First-principles data

HfTa5C6 in P-3m1, neutral Ta vacancy (site 2 of 3), 48-atom cell, from the pure elements / MS1 (remark: doubtful: it includes the strain energy of another functional's geometry) / defect formation energy 4.01 eV
K3PtH5 in P4/mbm, Li substituting for Pt, 1 in 4 / HSE06 / computed widest DOS gap near the Fermi level E_F 2.328 eV / computed HOMO-LUMO energy gap ΔE_HL 1.417 eV / M_tot per cell 1 μ_B / largest single-site spin moment (m_max) 0.108 μ_B
CoPt2Ni4 in C2/m / MACE-MPA-0 (machine-learned potential) / E_form -0.02 eV/atom
Y3RhAl3Sn2 in P31m, neutral Y interstitial, 27-atom cell, from the pure elements / PBEsol (remark: doubtful: a label or description may not fit the structure that was computed) / defect formation energy 3.34 eV
Ga8AsSb7 in P2, neutral Sb-on-Ga antisite (site 2 of 4), 32-atom cell / HSEsol / computed widest DOS gap near the Fermi level E_F 0.337 eV / computed HOMO-LUMO energy gap ΔE_HL 0.000 eV
MnPd5 intermetallic in C2/m / HSE06 (remark: not the ground state) / E_form -0.38 eV/atom
MoP2 in Cmc21 / HISS / D(E) averaged from about 0.4 eV below to about 0.4 eV above E_F 0.114 states/eV per atom
copper cadmium germanium sulfide in I-42m / LDA / CBM effective mass 0.08 m_0
Bi2S2Te in R3m, Bi-site Ti (next to 3 S and 3 Te), 1/14 substitution / LDA (remark: doubtful: the moment doesn't fit the electron count, so bands are partly filled on this k-mesh) / M_tot per cell 0.501 μ_B / largest single-site spin moment (m_max) 0.355 μ_B
ClRhTe in C2/m / r²SCAN+D3(BJ) / average spacing between neighboring layers 5.709 Å
HfTi3Ni3Si5 (hafnium titanium nickel silicide) in Pm, neutral Ti-site vacancy (next to 3 Ni, 7 Si and 2 Ti), 24-site supercell / r²SCAN+SOC / D(E) averaged from about 0.4 eV below to about 0.4 eV above E_F 0.618 states/eV per atom
tin(II) chloride in C2/m, freestanding sheet, 1 monolayer / TASK (remark: doubtful: the cells may differ in a second way, such as a distortion that only some of them made, so their differences needn't come from the stated change) / valence band maximum below the vacuum level 6.56 eV [experimental value: SnCl2 (Pnma): ionisation energy 6.6 eV (film, UPS)]